DFT results

| Crystal | Symmetry | System | Method | Remark | Result | experiment |
|---|---|---|---|---|---|---|
| In2AlP2Sb | Imm2 | - | PBE+D3 | - | calculated band gap 0.27 eV | - |
| perovskite RbMnF3 | - | - | AM05 | - | magnetic moment 0.00 μB/atom | - |
| WNbC | P3m1 | on the lattice of TaNbC | PBEsol | - | density of states within about 0.2 eV of the Fermi level 0.383 states/eV per atom; mean Fermi velocity 6.144 10⁵ m/s; Drude plasma energy (mean over directions) 5.504 eV; Drude plasma energy (in the basal plane) 5.338 eV; resistivity times mean free path, ρλ (mean over directions) 10.79 10⁻¹⁶ Ω m²; resistivity times mean free path, ρλ (in the basal plane) 11.39 10⁻¹⁶ Ω m² | - |
| rhombohedral Ga2S3 | No. 167 | on the lattice of In2S3 | LDA | doubtful | density of states within about 0.2 eV of the Fermi level 0.040 states/eV per atom | - |
| YTlO3 | R32 | - | SevenNet-0 (machine-learned potential) | - | volume 15.0 Å³/atom | - |
| hexagonal CaFeP | No. 187 | - | PBE | - | volume 18.4 Å³/atom | - |
| orthorhombic ordered Zr1.5Ti0.5N | No. 74 | Ima2 order | PW91 | doubtful: it includes the strain energy of another functional's geometry | energy relative to the Amm2 order 6.224 meV/atom | - |
| orthorhombic CuS2 | No. 58 | - | LDA | doubtful: it includes the strain energy of another functional's geometry | formation energy -0.30 eV/atom | - |
| fcc Pt | - | - | LDA | - | volume 14.7 Å³/atom | volume = 15.09 Å³/atom (diffraction) |
| CaMg2PBi | P3m1 | +1.2% biaxial strain in the (11-20) plane | PBEsol | - | calculated band gap 0.49 eV | - |
| trigonal MgHgZn6S8 | No. 156 | - | LDA | doubtful: it includes the strain energy of another functional's geometry | formation energy -0.87 eV/atom | - |
| CdIn2GeO6 | P-6m2 | on the lattice of ZnIn2GeO6 | PBE | - | density of states within about 0.2 eV of the Fermi level 0.091 states/eV per atom | - |
| trigonal TaWS2Se2 | No. 156 | at 6 GPa | PBE+D3(BJ) | - | density of states within about 0.2 eV of the Fermi level 0.434 states/eV per atom | - |
| MoSe2 | - | isolated sheet, -0.5% biaxial strain in its plane | RPBE | without LO-TO splitting | highest zone-center phonon 330 cm-1 | - |
| tetragonal Mg2ZrSnO6 | No. 123 | - | MACE-MPA-0 (machine-learned potential) | without LO-TO splitting | highest zone-center phonon 850 cm-1 | - |
| orthorhombic ordered Mg0.75Zn0.25O | No. 65 | -3% biaxial strain in the (001) plane, other dimensions held | rigid-ion Morse (force field) | - | energy relative to the unstrained cell 24.19 meV/atom; mean in-plane stress, positive in tension -14.84 GPa | - |
| orthorhombic Al4P2AsSb | No. 25 | -1.5% uniaxial strain along [001] | GFN1-xTB (tight binding) | - | volume 22.1 Å³/atom | - |
| Mo3WTe8 | Imm2 | - | r²SCAN+rVV10 | doubtful | electron effective mass 0.50 m_e | - |
| CoF2 | P42/mnm | - | PET-OMat-S (machine-learned potential) | - | volume 12.1 Å³/atom | volume = 11.69 Å³/atom (diffraction) |
| In2Si2O7 | C2/m | at 12 GPa | HSE06@PBE | - | calculated band gap 5.08 eV | - |
| hexagonal Na3Tl3FeO4 | No. 186 | - | PBE+U | - | largest spin moment on one atom 4.140 μB | - |
| rhombohedral RbGeI3 | R3m | - | r²SCAN | - | formation energy -1.02 eV/atom | - |
| L12 Pt3Ni | Pm-3m | - | PBEsol | not the ground state; doubtful | magnetic moment 0.25 μB/atom | - |
| marcasite-type FeP2 | Pnnm | - | PBE | doubtful | electron effective mass 1.26 m_e | - |